First-principles data

* BaGe2Te3 (P-3m1): hybrid DFT (HSE06) volume 32 Å³/atom
* HfWSi2C4 (P3m1): BLYP volume 13 Å³/atom
* Co3Ag2Cu3 (P3m1): DFT (r2SCAN) volume 13 Å³/atom
* perovskite Ti3AlC, +0.75% uniaxial deformation along [110]: r2SCAN-L volume 15 Å³/atom
* RhAl3 (Cmcm): DFT (PBEsol) volume 14 Å³/atom
* CdZn2As2 (R-3m): r2SCAN+rVV10 volume 21 Å³/atom
* CsRbIn2O2 (Cm): DFT-LDA volume 25 Å³/atom
* LaGaGe (P6/mmm): DFT (r2SCAN) volume 24 Å³/atom
* hcp In: PET-OMAD-S (machine-learned potential) volume 26 Å³/atom [expt.: In (I4/mmm): volume = 25.49 Å³/atom (diffraction)]
* TiPt2Ga (P63/mmc): r2SCAN+SOC volume 16 Å³/atom
* K3NbSeTe3 (R3m): PET-OMat-S (machine-learned potential) volume 39 Å³/atom
* β-Al2TiO5 (Cmcm), -1.2% uniaxial deformation along [010]: rigid-ion Morse (force field) (remark: doubtful: it relaxed to a cell whose proportions differ from the given one's by over 8%) volume 10 Å³/atom